Crystal  Space group  Case  Functional  Remark  Result  experiment
O₈Ta₃W  No. 65  -  DFT (r2SCAN)  -  density of electronic states g(E) within roughly 0.4 eV on either side of the Fermi level 0.415 states/eV per atom  -
Hf₂N₃V  No. 164  -  DFT-PBEsol  -  density of electronic states g(E) within roughly 0.4 eV on either side of the Fermi level 0.498 states/eV per atom  -
CoPtSi₂W₈  No. 89  -  DFT-PBEsol  -  density of electronic states g(E) within roughly 0.4 eV on either side of the Fermi level 0.524 states/eV per atom  -
Sn  No. 74  -  RPBE  -  density of electronic states g(E) within roughly 0.4 eV on either side of the Fermi level 0.529 states/eV per atom  -
N₈Nb₅Ta₂V  No. 156  -  revPBE  -  density of electronic states g(E) within roughly 0.4 eV on either side of the Fermi level 0.408 states/eV per atom  -
TaNb3Co12  Pmm2  -3.6% uniaxial strain along [010]  DFT (r2SCAN)  -  density of electronic states g(E) within roughly 0.4 eV on either side of the Fermi level 0.885 states/eV per atom; energy difference ΔE with respect to the unstrained lattice 18.90 meV atom⁻¹; tension-positive uniaxial stress -14.66 GPa  -
Nb₃Se₈V  No. 156  -  DFT-PBE  -  density of electronic states g(E) within roughly 0.4 eV on either side of the Fermi level 0.634 states/eV per atom; spin polarisation in the vicinity of the Fermi level -6.70 %; max. atomic spin moment ms 1.156 μB  -
pyrochlore Cd₂O₇Os₂  -  -  DFT (r2SCAN)  -  density of electronic states g(E) within roughly 0.4 eV on either side of the Fermi level 0.524 states/eV per atom  -
EuSi₃  No. 123  -  DFT (LDA)  -  density of electronic states g(E) within roughly 0.4 eV on either side of the Fermi level 0.416 states/eV per atom; max. atomic spin moment ms 6.837 μB  -
L10 FePd  -  magnetic ordering: ferromagnetic  WC  -  density of electronic states g(E) within roughly 0.4 eV on either side of the Fermi level 0.736 states/eV per atom; spin polarisation in the vicinity of the Fermi level -56.14 %; max. atomic spin moment ms 2.902 μB  FePd (P4/mmm): ordered moment 3.01 μB (for Fe, extrapolated from room temperature to 0 K, by neutron diffraction)
C₈Ta₇Zr  No. 139  under biaxial strain of +2.4% in the (001) plane  WC  -  density of electronic states g(E) within roughly 0.4 eV on either side of the Fermi level 0.304 states/eV per atom  -
Al₂CoPt  No. 44  -  DFT-PBE  doubtful: the average over energy may be far from the value at the Fermi level itself, and can even change the other way  density of electronic states g(E) within roughly 0.4 eV on either side of the Fermi level 0.436 states/eV per atom  -
NbSn3S8  Cmmm  at 1.5 GPa  optB88-vdW  -  density of electronic states g(E) within roughly 0.4 eV on either side of the Fermi level 0.467 states/eV per atom  -
Co₇CuNb₄  No. 10  +1% strain applied along the [001] axis  DFT-PBEsol  -  density of electronic states g(E) within roughly 0.4 eV on either side of the Fermi level 1.459 states/eV per atom; energy difference ΔE with respect to the unstrained lattice 1.093 meV atom⁻¹; tension-positive uniaxial stress 2.602 GPa  -
ThCr2Si2-type As₂BaCo₂  -  magnetic ordering: ferromagnetic  DFT (LDA)  -  density of electronic states g(E) within roughly 0.4 eV on either side of the Fermi level 0.840 states/eV per atom; spin polarisation in the vicinity of the Fermi level 12.46 %; max. atomic spin moment ms 0.440 μB  -
MoN₃W₂  No. 155  R32-ordered, unlike-pair fraction 58%  DFT-PBE  -  density of electronic states g(E) within roughly 0.4 eV on either side of the Fermi level 0.528 states/eV per atom  -
CrMn₃O₈  No. 12  -  optB88-vdW  -  density of electronic states g(E) within roughly 0.4 eV on either side of the Fermi level 0.315 states/eV per atom; spin polarisation in the vicinity of the Fermi level -36.37 %; max. atomic spin moment ms 2.470 μB  -
B₃Co₄  No. 15  under 7.5 GPa  DFT (r2SCAN)  -  density of electronic states g(E) within roughly 0.4 eV on either side of the Fermi level 0.765 states/eV per atom; spin polarisation in the vicinity of the Fermi level -52.48 %; max. atomic spin moment ms 0.986 μB  -
AlAuB₇Ru₃  No. 6  under biaxial strain of -2% in the (001) plane  WC  -  density of electronic states g(E) within roughly 0.4 eV on either side of the Fermi level 0.248 states/eV per atom  -
Si₂TaTi₃Zn₂  No. 63  -  DFT-PBE  -  density of electronic states g(E) within roughly 0.4 eV on either side of the Fermi level 0.587 states/eV per atom  -
NbW2MoSe8  P-6m2  -4.5% biaxial strain in the (0001) plane  GFN1-xTB (tight binding)  -  density of electronic states g(E) within roughly 0.4 eV on either side of the Fermi level 0.318 states/eV per atom; energy difference ΔE with respect to the unstrained lattice 41.81 meV atom⁻¹; half-trace of the in-plane stress tensor (compression negative) -8.306 GPa  -
Co₂MoSi₂Ti  No. 31  -  r2SCAN+rVV10  -  density of electronic states g(E) within roughly 0.4 eV on either side of the Fermi level 0.542 states/eV per atom  -
Al₂C₃Hf₈N₃  No. 164  -  PW91  -  density of electronic states g(E) within roughly 0.4 eV on either side of the Fermi level 0.336 states/eV per atom  -
C14 Be₂Cr  -  under biaxial strain of -1.6% in the (101̄0) plane  DFT-PBE  doubtful  density of electronic states g(E) within roughly 0.4 eV on either side of the Fermi level 0.372 states/eV per atom; energy difference ΔE with respect to the unstrained lattice 7.027 meV atom⁻¹; half-trace of the in-plane stress tensor (compression negative) -7.620 GPa  -
C₂NbTa  No. 174  -  DFT-PBEsol  -  density of electronic states g(E) within roughly 0.4 eV on either side of the Fermi level 0.583 states/eV per atom  -
Hf₃Si₅Ti₂Zr₂  No. 5  under 4.5 GPa  r2SCAN+rVV10  -  density of electronic states g(E) within roughly 0.4 eV on either side of the Fermi level 0.609 states/eV per atom  -
Ge₃HfNi₆Si₃  No. 187  under biaxial strain of -1.5% in the (0001) plane  DFT-PBEsol  -  density of electronic states g(E) within roughly 0.4 eV on either side of the Fermi level 0.570 states/eV per atom; energy difference ΔE with respect to the unstrained lattice 6.786 meV atom⁻¹; half-trace of the in-plane stress tensor (compression negative) -5.477 GPa  -
TiMo2SnS8  C2/m  +2.25% uniaxial strain along [100]  GFN1-xTB (tight binding)  doubtful: it relaxed to a cell whose proportions differ from the given one's by over 8%  density of electronic states g(E) within roughly 0.4 eV on either side of the Fermi level 0.696 states/eV per atom; energy difference ΔE with respect to the unstrained lattice 1.900 meV atom⁻¹; tension-positive uniaxial stress 1.096 GPa  -
Pt5Se4  P21/c  -1.5% biaxial strain in the (001) plane  GFN1-xTB (tight binding)  -  density of electronic states g(E) within roughly 0.4 eV on either side of the Fermi level 0.408 states/eV per atom; energy difference ΔE with respect to the unstrained lattice 4.484 meV atom⁻¹; half-trace of the in-plane stress tensor (compression negative) -2.709 GPa  -
MoReS₄  No. 12  +1% strain applied along the [001] axis  r2SCAN+D3(BJ)  -  density of electronic states g(E) within roughly 0.4 eV on either side of the Fermi level 0.406 states/eV per atom; energy difference ΔE with respect to the unstrained lattice 0.794 meV atom⁻¹; tension-positive uniaxial stress 1.424 GPa  -
hexagonal Laves phase Al₂Hf  -  -  SCAN  doubtful: the average over energy may be far from the value at the Fermi level itself, and can even change the other way  density of electronic states g(E) within roughly 0.4 eV on either side of the Fermi level 0.326 states/eV per atom  -
Co₄Fe₃Ni₂Si₃  No. 164  under biaxial strain of +1% in the (0001) plane  DFT-PBE  -  density of electronic states g(E) within roughly 0.4 eV on either side of the Fermi level 0.876 states/eV per atom; spin polarisation in the vicinity of the Fermi level -50.99 %; max. atomic spin moment ms 2.787 μB; energy difference ΔE with respect to the unstrained lattice 1.893 meV atom⁻¹; half-trace of the in-plane stress tensor (compression negative) 2.706 GPa  -